Formula; Symmetry; System; Method; Result; observed
MoRh; P4/mmm; -; LDA (VWN); "electronic density of states near the Fermi level (within about 0.2 eV) 0.528 states/eV per atom; average electron speed at the Fermi level 7.176 10⁵ m/s"; -
nickel monoaluminide; C2/m; -; DFT (PBEsol); "electronic density of states near the Fermi level (within about 0.2 eV) 0.379 states/eV per atom; average electron speed at the Fermi level 4.916 10⁵ m/s; Voigt–Reuss–Hill shear modulus 77.77 GPa; aggregate Young's modulus Y (VRH) 201.5 GPa; energy per atom referenced to the CsCl-type structure 85.87 meV/atom; Poisson's ratio νH in the Hill approximation 0.296"; "NiAl (B2, Pm-3m): shear modulus 71.5 GPa (298 K); NiAl (Pm-3m): Young's modulus 190 GPa, Poisson's ratio 0.307"
CdRh5; P4/mmm; ε_[110] = +1.2%, uniaxial; TASK; electronic density of states near the Fermi level (within about 0.2 eV) 1.248 states/eV per atom; -
Mg6Si2N; Fm-3m; -; DFT (PBEsol); "electronic density of states near the Fermi level (within about 0.2 eV) 0.426 states/eV per atom; Voigt–Reuss–Hill shear modulus 43.37 GPa; aggregate Young's modulus Y (VRH) 107.0 GPa; elastic constant C11 110.5 GPa; elastic constant C12 45.33 GPa; elastic constant C44 52.54 GPa"; -